| crystal | symmetry | system | method | result |
|---|---|---|---|---|
| Bi$_{3}$Rh | Pnma | - | r2SCAN | net magnetic moment μ 0.00 μB/atom |
| NbNiO$_{3}$ | P$\bar{1}$ | - | r²SCAN+rVV10 | net magnetic moment μ 0.00 μB/atom |
| RhSn(100) slab | P2$_{1}$3 | sites: 2 | RPA, on RPBE's structures | CO adsorption energy (RPA) -1.20 eV |
| Cl$_{2}$Se$_{8}$Zn$_{9}$ | P$\bar{4}$m2 | - | r²SCAN+rVV10 | bulk modulus K 46 GPa |
| Cu$_{9}$O$_{2}$ | P$\bar{4}$m2 | - | r2SCAN | volume 12.2 Å^3/atom |
| N$_{6}$Nb$_{3}$Sc | C2/m | - | r2SCAN | volume 13.6 Å^3/atom |
| BrGeP | Pnnm | - | r2SCAN | volume 27.3 Å^3/atom |
| B$_{7}$F$_{12}$Hf$_{2}$N$_{7}$Rb$_{4}$ | P3 | - | r2SCAN | shear modulus 27 GPa; elastic modulus 68 GPa |
| NaZnAs | P4/nmm | - | r²SCAN+rVV10 | net magnetic moment μ 0.00 μB/atom |
| S$_{3}$SnZr | R$\bar{3}$ | - | r²SCAN+rVV10 | formation enthalpy -1.22 eV atom⁻¹ |
| AlBaGeLiMgN$_{4}$ | I$\bar{4}$ | - | an estimate of Ce³⁺'s light (PBEsol ΔSCF and a learned potential's force constants, scaled to measurement) | predicted energy of the 5d–4f luminescence of Ce³⁺ 2.07 eV |
| Br$_{12}$Sc$_{2}$Sn$_{3}$ | R3c | In dopant on a Sn site (In$_{Sn}$) | the study of a defect (r²SCAN+rVV10, against HSE06's band edges) | dopant E$_{form}$ (mid-gap Fermi level) 0.28 eV |